Ru2GeSi in P21, -0.75% uniaxial strain along [010] by optB86b-vdW (remark: doubtful: the gap is so narrow that the bands may be crossed or inverted) -> calculated smallest direct gap 0.266 eV [experimental value: unstrained RuSi0.5Ge0.5 (alloy, P213): band gap 0.2 eV (electrical transport)]
ZnCd3Br8, free-standing 2D crystal, at the lattice parameters of Cd3ZnCl8 by RPBE -> calculated smallest direct gap 3.623 eV
HfZrO4 in P-4m2, +1.6% uniaxial strain along [110] by HSE06@PBE -> calculated smallest direct gap 6.217 eV
tetragonal SnSiC2 in #115, +3% equibiaxial strain in (110) by PBE+D3 (remark: doubtful) -> calculated smallest direct gap 1.852 eV
trigonal TiSi2C3 in #156, -4.5% equibiaxial strain in (0001) by PBEsol -> calculated smallest direct gap 0.938 eV
rhombohedral Zn2STe in #160 by LDA -> calculated smallest direct gap 0.218 eV
orthorhombic Au2O3 in #43, pressurized to 2 GPa by HSE06@PBE -> calculated smallest direct gap 2.837 eV
Na3As in Fm-3m, -0.5% uniaxial strain along [110] by HSE06@PBE -> calculated smallest direct gap 0.854 eV
B4 MgO by r2SCAN -> calculated smallest direct gap 4.219 eV [experimental value: MgO (Fm-3m): band gap 7.83 eV]
monoclinic SnGeSi2O8 in #5, +1.6% [100] uniaxial strain by GW (G0W0@PBE) -> calculated smallest direct gap 6.285 eV
rhombohedral B5AlN6 in #146, +1% [0001] uniaxial strain by GLLB-SC -> calculated smallest direct gap 8.281 eV
rutile SnO2 in P42/mnm by GW (G0W0@PBE) -> calculated smallest direct gap 2.277 eV [experimental value: band gap 3.6 eV (300 K, optical)]